Computed values

formula	symmetry	case	method	remark	cell volume per atom [Å3/atom]	experimental value
HfZrO₄ (HZO)	P4̄m2, #115	under biaxial strain of +2% in the (001) plane	GGA-PBE	-	11.8	-
LiK₅Se₃	P6̄2m, #189	-	PET-OMat-S (machine-learned potential)	-	36.4	-
Bi₂Sb₄SeTe₈	Cm, #8	under biaxial strain of +1.5% in the (100) plane	SevenNet-l3i5+D3(BJ) (machine-learned potential)	-	31.9	-
BiAsSe₂Te	R3m, #160	-	PBE+D3(BJ)	-	26.6	-
S	Pbam	-1% uniaxial strain along [001]	DFT-LDA	-	18.7	unstrained S (Fddd): volume = 25.76 Å³/atom (298 K, diffraction)
ZnMgO₂	P3m1, #156	under biaxial strain of +1% in the (112̄0) plane	MACE-MPA-0 (machine-learned potential)	-	12.4	-
CuLaS₂	P2₁/c, #14	uniaxial strain ∥ [010]: -1%	GGA-PBE	-	21.1	unstrained CuLaS2 (P21/c): volume = 20.70 Å³/atom (diffraction)
Li₃ScAs₂Mo₂O₁₄	P1̄, #2	-	GGA-PBE	-	12.4	-
NiBaS₂	P4/nmm, #129	-	GGA-PBE	-	22.0	volume = 21.82 Å³/atom (diffraction)
MoBaS₃	P6₃/mmc, #194	under biaxial strain of +0.8% in the (112̄0) plane	SevenNet-l3i5 (machine-learned potential)	-	23.1	-
GaSc3AlN5	Cm	-	GGA-PBEsol	-	10.3	-
ScAlN2	P-6m2	-	GGA-PBE	-	11.9	-
SnSiC₂	P3m1, #156	-	GGA-PBE	-	13.4	-
Fe2Co3PtNi6	Pm	-2% biaxial strain in the (010) plane	GGA-PBEsol	-	10.8	-
Zn4S3Te	Cm	-	Stillinger-Weber (force field)	-	22.2	-
Al₂CuNi	P3m1, #156	-	SevenNet-0 (machine-learned potential)	-	13.5	-
rock-salt TiN	Fm-3m	-	optB86b-vdW	-	9.5	volume = 9.49 Å³/atom (diffraction)
zinc-blende AlAs	F-43m	+4.5% uniaxial strain along [001]	GGA-PBE	-	24.0	unstrained AlAs (F-43m): volume = 22.67 Å³/atom (diffraction)
GaCd₃C	Pm3̄m, #221	-	PET-OMat-S (machine-learned potential)	-	20.4	-
Fe₆Sr₄SbO₁₂	Fmm2, #42	-	PBE+U	-	20.8	-
L1₁-ordered PtCu	-	-	GGA-PBE	-	14.0	-
4H-germanium	-	-	TPSS	-	23.8	Ge (Fd-3m): volume = 22.64 Å³/atom (298 K, diffraction)
TiZrBa₂O₆	Amm2, #38	-	rigid-ion Morse (force field)	doubtful	13.9	-
Pb₃S₂Se	P3̄m1, #164	uniaxial strain ∥ [112̄0]: +1.5%	MACE-MPA-0 (machine-learned potential)	-	28.4	-
Sn₄AuIn₄Cu	C2, #5	under biaxial strain of +0.75% in the (001) plane	PET-OMat-S (machine-learned potential)	-	25.3	-
SiSe₂ (silicon diselenide)	C2, #5	-	GGA-PBEsol	-	30.7	SiSe2 (Ibam): volume = 28.28 Å³/atom (diffraction)
Ni₃PdSi₄	Pm, #6	-	MACE-MPA-0 (machine-learned potential)	-	12.8	-
Sn₂S₃Se	P3m1, #156	under biaxial strain of -1% in the (0001) plane	PBE+D3(BJ)	-	22.9	-
Pb2ZrNbO6	Pmm2	-	GGA-PBE	-	14.4	-
Li2CuGe	F-43m	-	MACE-MPA-0 (machine-learned potential)	-	13.4	-
Ru₂TiSr₃O₉	Cmmm, #65	uniaxial strain ∥ [100]: +0.75%	SevenNet-0 (machine-learned potential)	-	12.5	-
NbTaC₂	P4/mmm, #123	-	r²SCAN	-	11.2	-